Simulation summary

hexagonal W2AlC (P6_3/mmc) by MS2 -> E_f 0.07 eV/atom
tetragonal CuSn2SbF8 (P4mm) by rev-vdW-DF2 -> E_f -2.03 eV/atom
Heusler VMn2Al by GGA-PBE (remark: doubtful: it includes the strain energy of another functional's geometry) -> E_f -0.33 eV/atom
trigonal Pt3Au2CuSn6 (P-3m1) by revPBE -> E_f -0.26 eV/atom
monoclinic ordered PtGe0.5Si0.5 (P2_1/m) by SevenNet-0 (machine-learned potential) -> E_f -0.60 eV/atom
tetragonal CdSnSe2 (P4mm) by DFT-LDA -> E_f -0.20 eV/atom
orthorhombic Nb2O5 (Pmmn) by GGA-PBE -> E_f -2.63 eV/atom [measured: Nb2O5 (phase not stated): formation enthalpy -1898.7 kJ/mol]
monoclinic ZrTa2IrCo8 (Cm) by DFT-LDA (remark: doubtful: it includes the strain energy of another functional's geometry) -> E_f -0.31 eV/atom
trigonal Cu6S5Te (P3m1) by PET-OMat-S (machine-learned potential) -> E_f -0.15 eV/atom
orthorhombic PtCo2Al6 (Immm) by r2SCAN meta-GGA (remark: doubtful: it includes the strain energy of another functional's geometry) -> E_f -0.47 eV/atom
BaSrZrHfO6 (F-43m) by r2SCAN meta-GGA -> E_f -3.68 eV/atom
ZrMn6Ga6 (Immm) by GGA-PBE -> E_f -0.20 eV/atom
tetragonal ordered Sn0.25Ge0.75 (P-4m2) by r²SCAN+D3(BJ) (remark: doubtful: it includes the strain energy of another functional's geometry) -> E_f 0.05 eV/atom
tetragonal Ni4CuIn5 (P4/m) by TPSS -> E_f -0.09 eV/atom
hexagonal Be2LaN2Cl (P-6m2) by GGA-PBE -> E_f -0.79 eV/atom
monoclinic In6S2Se3Te4 (Cm) by PET-OMat-S+D3(BJ) (machine-learned potential) -> E_f -0.41 eV/atom
hexagonal YMnSe3 (P6_3/mmc) by GGA-PBE -> E_f -1.08 eV/atom
monoclinic ordered Hf0.25Zr0.75O2 (C2/c) by GGA-PBE -> E_f -3.45 eV/atom
trigonal W2MoHfS8 (P3m1) by optB88-vdW (remark: doubtful: it includes the strain energy of another functional's geometry) -> E_f -1.08 eV/atom
monoclinic In3Cu5O4 (C2/m) by PBE+D4 -> E_f -0.38 eV/atom
orthorhombic ordered Ge0.1Si0.9 (Imm2) by PET-OMat-S (machine-learned potential) -> E_f 0.01 eV/atom
tetragonal BaPbNb2O6 (P4mm) by GGA-PBEsol -> E_f -2.54 eV/atom
rhombohedral Cs2TeCl3Br3 (R3m) by PET-OMAD-S+D3(BJ) (machine-learned potential) -> E_f -1.43 eV/atom
trigonal VSnS4 (P-3m1) by optB88-vdW (remark: doubtful: it includes the strain energy of another functional's geometry) -> E_f -0.76 eV/atom
Ti2SiGe3 (C222) by GGA-PBEsol -> E_f -0.54 eV/atom
orthorhombic Ca2GaPb (Amm2) by r2SCAN meta-GGA (remark: doubtful: it includes the strain energy of another functional's geometry) -> E_f -0.58 eV/atom
antifluorite Mg2Sn by GGA-PBEsol -> E_f -0.22 eV/atom [measured: formation enthalpy -75 kJ/mol (experimental value quoted from earlier work)]
hexagonal Pb2Zr2P3Cl3 (P-6m2) by GGA-PBE -> E_f -0.66 eV/atom
rhombohedral YScO3 (R-3c) by GGA-PBEsol -> E_f -3.57 eV/atom
hexagonal CoSi (P6_3/mmc) by GGA-PBE (remark: doubtful: it includes the strain energy of another functional's geometry) -> E_f -0.35 eV/atom [measured: CoSi (P213): formation enthalpy -100 kJ/mol (298 K)]
β-BiI, initial structure: C2/m, variant 1 by r²SCAN+D3(BJ) (remark: doubtful: it includes the strain energy of another functional's geometry) -> E_f -0.52 eV/atom [measured: formation enthalpy -13.33 kcal/mol (298 K)]
orthorhombic AuAg4 (Ccce) by r2SCAN meta-GGA -> E_f 0.16 eV/atom